First-principles data

## ordered Sr$_{0.5}$Ca$_{0.5}$TiO$_{3}$ (space group I$\bar{4}$2m)
BLYP results
theoretical largest gap near E$_{F}$: 2.243 eV
theoretical ε(lowest unoccupied) − ε(highest occupied): 2.243 eV

## CuAu-ordered Al$_{0.5}$Ga$_{0.5}$As (space group P$\bar{4}$m2)
DFT-LDA results
theoretical largest gap near E$_{F}$: 0.659 eV
theoretical ε(lowest unoccupied) − ε(highest occupied): 0.659 eV

## ordered Ga$_{0.25}$Al$_{0.75}$N (space group P$\bar{4}$2m), neutral missing Al atom (VAl) (site 1 of 2), biaxially strained by -3% in the (001) plane, cell of 32 atoms
GGA-PBE results
theoretical largest gap near E$_{F}$: 2.290 eV
theoretical ε(lowest unoccupied) − ε(highest occupied): 0.407 eV
measured: Ga0.25Al0.75N (alloy, P63mc): band gap = 5.2 eV (film, doped, 295 K, photoluminescence)

## BAs, Ge on the B site (GeB) in a sheet, substituted fraction x = 1/16
GGA-PBEsol results
theoretical largest gap near E$_{F}$: 0.701 eV
theoretical ε(lowest unoccupied) − ε(highest occupied): 0.066 eV

## GeSi$_{2}$N$_{4}$ (space group P2$_{1}$/m)
mBJ results
theoretical largest gap near E$_{F}$: 4.881 eV
theoretical ε(lowest unoccupied) − ε(highest occupied): 4.881 eV

## ordered Sc$_{2}$S$_{1.5}$Se$_{1.5}$, freestanding sheet
HSE06 hybrid DFT results
theoretical largest gap near E$_{F}$: 2.433 eV
theoretical ε(lowest unoccupied) − ε(highest occupied): 2.433 eV

## Na2PdC2 (space group P-3m1), B substituting for C, under -1.2% of biaxial strain in the (0001) plane (on the ordered crystal's own axes), 8.33% B
AM05 results
theoretical largest gap near E$_{F}$: 0.601 eV
theoretical ε(lowest unoccupied) − ε(highest occupied): 0.000 eV
measured: undoped Na2PdC2 (P-3m1): smallest direct gap = 2.09 eV (powder, diffuse reflectance)

## 2H-MoSe$_{2}$ (space group P6$_{3}$/mmc), neutral missing Se atom (VSe), supercell size: 24 atoms
HSE06@PBE results
theoretical largest gap near E$_{F}$: 0.765 eV
theoretical ε(lowest unoccupied) − ε(highest occupied): 0.765 eV
measured: undoped MoSe2 (2H, P63/mmc): band gap = 1.1 eV (bulk, indirect)

## Bi2Sb2SeTe5, sheet
GGA-PBE results
theoretical largest gap near E$_{F}$: 0.641 eV
theoretical ε(lowest unoccupied) − ε(highest occupied): 0.641 eV

## ordered Mg$_{0.6}$Zn$_{0.4}$O (space group C2/m), Au on the Zn site (AuZn), substituted fraction x = 1/6
HSE06@PBE results
remark: doubtful
theoretical largest gap near E$_{F}$: 1.771 eV

## ZnSiN$_{2}$ (space group P3m1)
PBE+D3+U results
theoretical largest gap near E$_{F}$: 0.961 eV
theoretical ε(lowest unoccupied) − ε(highest occupied): 0.961 eV

## CrSiTe$_{3}$, neutral Cr-on-Si antisite defect (CrSi) in a sheet, supercell size: 30 atoms
DFT-LDA results
theoretical largest gap near E$_{F}$: 0.226 eV
theoretical ε(lowest unoccupied) − ε(highest occupied): 0.226 eV